DFT results

Si3Ge2C3 (Cmm2) (+0.75% biaxial strain in the (001) plane) was studied in PET-MAD-S 1.6 (machine-learned potential), where its volume per atom equals 13 A^3/atom. Within PET-OMat-S (machine-learned potential), Mg<sub>6</sub>SiSnGe (Imm2, No. 44) (biaxially strained by +0.8% in the (010) plane) is found to have a volume per atom of 23 A^3/atom. Within r²SCAN+D3(BJ), Te (tellurium) (C2/m, No. 12) (remark: doubtful: it relaxed to a cell whose proportions differ from the given one's by over 8%) is found to have a volume per atom of 32 A^3/atom. As measured, Te (P3121) has a volume of 34.00 Å³/atom (diffraction). 3C-carborundum was studied in DFT (r2SCAN), where its volume per atom equals 10 A^3/atom. In the lab, SiC (F-43m) shows a volume of 10.35 Å³/atom (diffraction). Hf<sub>4</sub>CN<sub>3</sub> (I4/mmm, No. 139) (under an applied pressure of 16 GPa) was studied in MACE-MPA-0 (machine-learned potential), where its volume per atom equals 11 A^3/atom. Sn<sub>2</sub>S<sub>3</sub>Se (Pmc2<sub>1</sub>, No. 26) (-1.2% [010] uniaxial strain) was studied in PBE+D3(BJ), where its volume per atom equals 23 A^3/atom. Within DFT (PBE), MgFe2O4 (Fd-3m) (remark: not the ground state) is found to have a volume per atom of 11 A^3/atom. When MgFe2O4 (Fd-3m) is measured, the volume is 10.43 Å³/atom (diffraction). Within PET-OMat-S (machine-learned potential), GeTe (germanium(II) telluride) (Pnma, No. 62) is found to have a volume per atom of 28 A^3/atom. In the lab, GeTe (Fm-3m) shows a volume of 26.81 Å³/atom (diffraction). Ti<sub>2</sub>CaSrO<sub>6</sub> (I-42m, No. 121) (under an applied pressure of 4 GPa) was studied in rigid-ion Morse (force field), where its volume per atom equals 11 A^3/atom. W<sub>2</sub>NbTaS<sub>8</sub> (Cmmm, No. 65) was studied in GFN1-xTB (tight binding), where its volume per atom equals 19 A^3/atom. In<sub>7</sub>Au<sub>4</sub>Sb (Amm2, No. 38) (under an applied pressure of 1 GPa) was studied in DFT (PBEsol), where its volume per atom equals 23 A^3/atom. Si<sub>3</sub>CSn<sub>2</sub> (P3m1, No. 156) was studied in rev-vdW-DF2, where its volume per atom equals 21 A^3/atom. ScAlN2 (P-4m2) was studied in DFT (PBEsol), where its volume per atom equals 12 A^3/atom. Within DFT (PBEsol), Sn<sub>2</sub>SrBa<sub>3</sub>O<sub>8</sub> (Amm2, No. 38) is found to have a volume per atom of 16 A^3/atom. GeSi<sub>3</sub> (P3m1, No. 156) (under an applied pressure of 0.5 GPa) was studied in DFT (PBEsol), where its volume per atom equals 21 A^3/atom. Within optB88-vdW, FeSe (P4/nmm) (+3% uniaxial strain along [110]) (remark: doubtful) is found to have a volume per atom of 18 A^3/atom. Experiment gives unstrained FeSe (P4/nmm) a volume of 19.65 Å³/atom (293 K, diffraction).